DFT results

| Formula | Space group | Case | Functional | Volume per atom [Å³/atom] | expt. |
|---|---|---|---|---|---|
| TiSnS₄ | Imma | (001)-plane biaxial strain: -1.5% | PBEsol | 21.2 | - |
| MoSTe | R3m | - | optB88-vdW | 22.0 | - |
| cubic antiperovskite Cu₃PdN | - | (110)-plane biaxial strain: +3% | SevenNet-l3i5 (machine-learned potential) | 12.0 | - |
| L12 TaIr₃ | Pm3̄m | - | PET-OMAD-S (machine-learned potential) | 14.6 | volume 14.70 Å³/atom (diffraction) |
| zinc-blende SiSn | - | - | rSCAN | 27.4 | - |
| wurtzite AlN | - | - | PBE+D4 | 10.4 | volume 10.43 Å³/atom (diffraction) |
| Hf₂Mo₂C₃N | R3m | - | PET-MAD-S 1.6 (machine-learned potential) | 11.2 | - |
| MgZnO₂ | R3̄m | +3% axial strain in the [112̄0] direction | rigid-ion Morse (force field) | 9.4 | - |